α-SnSe [Pnma] was studied in r²SCAN with independent particles and G0W0's gap, where its high-frequency dielectric constant ε_∞ in the independent-particle approximation equals 17.64, its polarization anisotropy of the absorption onset equals 0.38 eV, its theoretical maximum solar cell efficiency for a film 500 nm thick equals 24.1 % and its α(1064 nm) equals 1.24 per μm. In experiments on it, the electronic permittivity is 16 (single crystal, along c, 295 K, far-infrared reflectance). Within PET-OMAD, anharmonic (SCPH) (on a structure that the potential relaxed and DFT didn't), Sn₂AgSbTe₄ [Cmmm, #65] (temperature: 300) is found to have a lowest static phonon frequency in the supercell at room temperature (SCPH, machine-learned potential) of 16 1/cm, a static frequency of the softest cell-doubling mode at room temperature (SCPH, machine-learned potential) of 24 1/cm, a static frequency of the lowest Γ-point optical phonon, if polar, at room temperature from SCPH with a machine-learned potential of 32 1/cm, an anharmonicity metric σ_A (MLFF-based SCPH, T = 300 K) of 0.37, a vibrational free energy at room temperature from SCPH with a machine-learned potential of -78.1 meV per atom and a SCPH stabilisation temperature with a machine-learned force field of 0.0 K. Bi₃TeBr₇ [P3̄m1, #164] was studied in HSE06+D3, where its calculated bandgap energy equals 2.8 eV. Within r²SCAN, Pd₂YSb [Fm3̄m, #225] is found to have a ρ_calc of 9.05 g/cc, a decomposition energy (negative if stable) of 118 meV per atom, a cohesive energy E_c of 4.61 eV/atom and an electronic density of states at the Fermi level N(E_F) of 0.29 per eV per atom. Within r²SCAN, WPd4Pt4 [I4/mmm] is found to have a formation energy from the elements of -0.2 eV/atom. MgCaTe₂ [Pmc2₁, #26] was studied in r²SCAN+rVV10, where its ρ_calc equals 3.76 g/cc, its decomposition energy (negative if stable) equals 153 meV per atom and its cohesive energy E_c equals 3.58 eV/atom. Within r²SCAN, from the Fermi surface, CrB-type AlZr is found to have a ⟨ω_p⟩ of 4.50 eV. barium triselenide [P4̄2₁m, #113] was studied in r²SCAN+rVV10, where its formation energy from the elements equals -1.3 eV/atom. Within r²SCAN, ThIr3B2 [P6/mmm] is found to have an average volume per atom of 14 Å³/atom. Experiment gives it a volume of 13.84 Å³/atom (diffraction). Within r²SCAN, FeP3 [Pnma] is found to have a ρ_calc of 4.38 g/cc, a decomposition energy (negative if stable) of 36 meV per atom, a cohesive energy E_c of 4.05 eV/atom and an electronic density of states at the Fermi level N(E_F) of 0.07 per eV per atom. AgLaGeS₄ [Ama2, #40] was studied in HSE, where its calculated E_g (direct) equals 2.17 eV. Within r²SCAN, BiCuYb [P6₃mc, #186] is found to have an intrinsic resistivity at 300 K of 32 μΩ cm. Within r²SCAN+rVV10, β-vanadium pentoxide [P2₁/m, #11] is found to have a m_e* of 1.18 m₀. YbGa2 [P63/mmc] was studied in r²SCAN, where its average volume per atom equals 20 Å³/atom. When it is measured, the volume is 20.60 Å³/atom (293 K, diffraction). Within r²SCAN, FeV₂H₂ [I4/mmm, #139] is found to have a ρ_calc of 5.85 g/cc, a cohesive energy E_c of 3.89 eV/atom and an electronic density of states at the Fermi level N(E_F) of 0.43 per eV per atom. perovskite ZrLaO₂N was studied in r²SCAN+rVV10, where its magnetization M equals 0.0 Bohr magnetons per atom.